Task: estimate the r²SCAN result for Te on the Se site (Te$_{\mathrm{Se}}$) (next to 6 Sn) in Pb$_2$Sn$_4$S$_3$Se$_3$ (space group P$\bar{3}$m1, #164) (substitution level 1/9).
Answer: calculated E$_{LUMO}$ − E$_{HOMO}$ 0.000 eV

Q: What does PET-MAD-S 1.6 (machine-learned potential) give for neutral Se on the Te site (Se$_{\mathrm{Te}}$) (site 1 of 2) in Pt$_3$SSe$_3$Te$_2$ (space group Cm, #8) (supercell size: 27 atoms, reference: pure elements) (remark: doubtful: it includes the strain energy of another functional's geometry)?
A: The formation enthalpy is -0.06 eV.

Q: What does DFT-LDA give for the (001) surface of Zr2CuSi4 (space group Cmcm) (9.2 Å film) (remark: doubtful: it includes the strain energy of another functional's geometry)?
A: The E$_{surf}$ is 2.11 J/m2.

Q: What does r2SCAN+SOC give for the (010) surface of Ca2Pt2Cd (space group Immm) (11.6 Å film)?
A: The calculated bandgap energy is 0.00 eV.

Q: What does HSE give for a (110)-oriented surface of Ru-Ir compound RuIr$_4$ (space group I4/m, #87) (t$_{film}$ = 8.5 Å)?
A: The average DOS within approximately ±0.2 eV of the Fermi level is 0.839 states/eV per atom.

Task: estimate the r2SCAN+rVV10 result for In on the Sn site (In$_{\mathrm{Sn}}$) in orthorhombic strontium tin oxide (space group Pnma, #62) (x_In = 25%).
Answer: net spin magnetic moment per cell 0.939 Bohr magnetons and maximum site-projected spin moment 0.114 Bohr magnetons

Task: estimate the GGA-PBEsol result for Na3ScBr6 (space group P-31c).
Answer: cell parameter a 7.270 Å, c 12.96 Å, mass per unit volume 3.323 g/cm3, mean nearest-neighbour distance 2.727 Å and minimum atomic pair distance r$_{min}$ 2.642 Å
As measured, Na3ScBr6 (P-31c) has a = 7.251, c = 13.081 Å (diffraction).

Task: estimate the HSE result for a (110)-oriented surface of Ti-Pd-Cu compound Ti$_2$PdCu$_2$ (space group P4/nmm, #129) (t$_{film}$ = 4.5 Å).
Answer: electron work function 4.20 eV